{"formula": "zinc indium telluride", "sg": "Fd3̄m, #227", "xc": "SevenNet-l3i5 (machine-learned potential)", "volume [Å³/atom]": 32.4}
{"formula": "Sb₂Se₂Te", "sg": "R3m, #160", "case": "biaxially strained by -1.5% in the (0001) plane", "xc": "PET-MAD-S 1.6+D3(BJ) (machine-learned potential)", "volume [Å³/atom]": 28.5, "experimental value": "unstrained Sb2Se2Te (R3m): volume 28.79 Å³/atom (diffraction)"}
{"formula": "germanium", "sg": "P4₃2₁2, #96", "xc": "PBE", "volume [Å³/atom]": 21.5, "experimental value": "volume 20.45 Å³/atom (diffraction)"}
{"formula": "zinc sulphide", "sg": "P3m1, #156", "case": "uniaxially strained by +0.8% along [11̄00]", "xc": "PET-OMat-S (machine-learned potential)", "volume [Å³/atom]": 20.3, "experimental value": "unstrained ZnS (8-layer polytype, P63mc): volume 19.71 Å³/atom (diffraction)"}
{"formula": "copper(I) oxide", "sg": "Pn3̄m, #224", "case": "biaxially strained by +1.5% in the (001) plane", "xc": "PBEsol", "volume [Å³/atom]": 12.7, "experimental value": "unstrained Cu2O (Pn-3m): volume 12.97 Å³/atom (diffraction)"}
{"formula": "Sn₃GeSi₈", "sg": "Cm, #8", "case": "uniaxially strained by +2% along [010]", "xc": "PET-OMAD-S (machine-learned potential)", "volume [Å³/atom]": 23.6}
{"formula": "CZTSe", "sg": "I4̄2m, #121", "xc": "MACE-MPA-0 (machine-learned potential)", "volume [Å³/atom]": 23.9, "experimental value": "volume 22.93 Å³/atom (diffraction)"}
{"formula": "W₂TeO₉", "sg": "Cmmm, #65", "xc": "PET-OMat-S (machine-learned potential)", "volume [Å³/atom]": 14.2}
{"formula": "YScInN₃", "sg": "P3m1, #156", "xc": "MACE-MPA-0 (machine-learned potential)", "volume [Å³/atom]": 13.1}
{"formula": "aluminum nitride", "sg": "F4̄3m, #216", "xc": "PET-OMat-S+D3(BJ) (machine-learned potential)", "volume [Å³/atom]": 10.4, "experimental value": "AlN (P63mc): volume 10.43 Å³/atom (diffraction)"}
{"formula": "NaSb2NbO6", "sg": "P4mm", "xc": "PBE+D3(BJ)", "volume [Å³/atom]": 14.4}
{"formula": "Sc4InN5", "sg": "C2/m", "case": "+1.6% uniaxial strain along [001]", "xc": "PBEsol", "volume [Å³/atom]": 11.6}
{"formula": "HfTi₃VN₅", "sg": "Cm, #8", "case": "biaxially strained by -1% in the (100) plane", "xc": "MACE-MPA-0 (machine-learned potential)", "volume [Å³/atom]": 9.7}
{"formula": "gray As", "sg": "R-3m", "case": "+2.4% uniaxial strain along [1-100]", "xc": "r²SCAN+rVV10", "volume [Å³/atom]": 21.9, "experimental value": "unstrained As (R-3m): volume 21.53 Å³/atom (diffraction)"}
{"formula": "Al₂PBi", "sg": "R3m, #160", "xc": "PBE", "volume [Å³/atom]": 26.5}
{"formula": "dihafnium nitride", "sg": "P4₂/mnm, #136", "case": "at 8 GPa", "xc": "MACE-MPA-0 (machine-learned potential)", "volume [Å³/atom]": 15.0}